| Crystal | Space group | System | Functional | Remark | Result | measured |
|---|---|---|---|---|---|---|
| HoNiSb | F4̄3m, cubic | - | vdW-DF3-opt2 | - | volume per atom 20.6 Å³ per atom | volume 20.46 Å³/atom (diffraction) |
| corundum-type Mg₄Ta₂O₉ | P3̄c1, trigonal | - | RPBE | - | static k value 14.0 | static permittivity 11.5 (powder, microwave dielectric measurement) |
| cubic cadmium selenide | F4̄3m, cubic | - | vdW-DF2 | - | cell parameter a 6.363 angstrom | a = 6.05 Å (sphalerite, 298 K) |
| ilmenite nickel titanate | - | - | GGA-PBE | - | local spin moment on Ni 1.50 Bohr magnetons | ordered moment 2.2 μB (trigonal, for Ni, 4.2 K) |
| Re₂C | P6₃/mmc, hexagonal | - | B3LYP | - | ΔHf -0.03 eV atom⁻¹ | - |
| Zn₂MoO₄(SeO₃) | P2₁, monoclinic | on the r2SCAN structure | HISS | - | calculated electronic band gap 5.97 eV | - |
| MoF5 | C2/m | - | r2SCAN meta-GGA | - | volume per atom 14.6 Å³ per atom | volume 14.65 Å³/atom (diffraction) |
| EuIr₂Si₂ | I4/mmm, tetragonal | - | B3LYP | - | magnetic moment 1.39 μB per atom | - |
| D03 trimanganese silicide | - | - | HSEsol | - | local spin moment on Mn 4.08 Bohr magnetons | ordered moment 0.2 μB (Heusler type, for Mn, Mn II site, approximate) |
| A-type cerium(III) oxide | - | - | vdW-DF3-opt2 | - | ΔHf -3.48 eV atom⁻¹ | formation enthalpy -435.4 kcal/mol (298 K) |
| scheelite-type zirconium germanate | - | - | B3LYP | - | ΔHf -2.74 eV atom⁻¹ | - |
| monoclinic double perovskite Sr₂InNbO₆ | - | - | PBE0 | - | calculated electronic band gap 6.11 eV | - |
| germanium | - | - | r2SCAN meta-GGA | - | binding energy per atom relative to free atoms 3.87 eV atom⁻¹ | cohesive energy 3.9 eV per atom (sublimation energy) |
| marcasite-type FeSe2 | Pnnm | - | AM05 | - | magnetic moment 0.00 μB per atom | - |
| aragonite CaCO3 | Pnma | - | r²SCANh | - | ΔHf -2.45 eV atom⁻¹ | formation enthalpy -1207.1 kJ/mol, or -2.5022 eV/atom (aragonite) |
| GdAg₂ | I4/mmm, tetragonal | - | optB88-vdW | - | volume per atom 22.1 Å³ per atom | volume 21.84 Å³/atom (diffraction) |
| delta-yttrium dihydride | Fm3̄m, cubic | - | GGA-PBEsol | - | cell parameter a 5.154 angstrom | a = 5.21 Å (β (fluorite), 300 K) |
| BaCu₂GeS₄ | P3₁21, trigonal | on the r2SCAN structure | r²SCAN0 | - | calculated electronic band gap 3.27 eV | band gap 2.49 eV (UV-vis diffuse reflectance) |
| hcp gadolinium | - | - | GGA-PBE | - | compression modulus 34 GPa | bulk modulus 38.3 GPa (298 K, isothermal) |
| chalcopyrite silver gallium telluride | - | - | HSEsol | - | cell parameter a 6.290 angstrom; c-axis length 12.016 angstrom | a = 6.301, c = 11.96 Å (chalcopyrite, 298 K) |
| α-tin | Fd3̄m, cubic | - | vdW-DF-cx | without LO-TO splitting | maximum zone-center phonon frequency (no LO-TO splitting) 180 cm-1 | Sn (alpha (diamond cubic), Fd-3m): highest zone-centre phonon 196.7 cm⁻¹ (film, 300 K, Raman mapping) |
| ilmenite sodium bismuthate | R3̄, rhombohedral | - | r2SCAN meta-GGA | - | ΔHf -1.26 eV atom⁻¹ | - |
| rutile-type manganese(II) fluoride | - | - | PBE0 | - | shear modulus (isotropic average) 30.7 GPa; isotropic modulus of elasticity E 82.8 GPa; isotropic Poisson's ratio 0.348; C11 105 GPa; C12 81.7 GPa; C13 73.0 GPa | shear modulus 31.65 GPa (rutile, 300 K, Hill average of single-crystal constants, pulse ultrasonic), Poisson's ratio 0.349 (rutile, 293 K, Hill average of single-crystal constants, pulse ultrasonic), C11 101.9 GPa (295 K, average of earlier room-temperature measurements), C12 79.7 GPa (295 K, average of earlier room-temperature measurements), C13 70.9 GPa (rutile, single crystal, ultrasonic light diffraction) |
| tetragonal bismuth oxybromide | - | on the r2SCAN+rVV10 structure | G₀W₀@PBE | - | calculated electronic band gap 3.35 eV | band gap 2.65 eV (powder, diffuse-reflectance absorption edge) |
| Ca₄Al₆WO₁₆ | I4̄3m, cubic | - | r²SCAN0 | - | calculated electronic band gap 6.55 eV | - |
| aluminum bromide | P2₁/c, monoclinic | - | rVV10 | - | volume per atom 32.0 Å³ per atom | volume 33.86 Å³/atom (diffraction) |
| NaYbP₂S₆ | P1̄, triclinic | - | HSE06 hybrid DFT | - | calculated smallest valence-to-conduction band separation at the same k-point 1.63 eV | - |
| magnesium aluminate spinel | - | - | LAK | without LO-TO splitting | maximum zone-center phonon frequency (no LO-TO splitting) 778 cm-1 | highest zone-centre phonon 782 cm⁻¹ (cubic spinel, single crystal, Raman spectroscopy) |
| B1 strontium selenide | - | - | r²SCAN+rVV10 | - | ΔHf -2.39 eV atom⁻¹ | formation enthalpy -385.8 kJ/mol (298 K) |
| Sn2P2S6 | Pc | - | B3LYP | it relaxed far from the starting structure | ΔHf -0.39 eV atom⁻¹ | - |
| CsCl-type PdAl | - | - | GGA-PBEsol | - | volume per atom 14.1 Å³ per atom | - |
| CsInTe₂ | C2/c, monoclinic | on the r2SCAN+rVV10 structure | HISS | - | calculated smallest valence-to-conduction band separation at the same k-point 2.62 eV | - |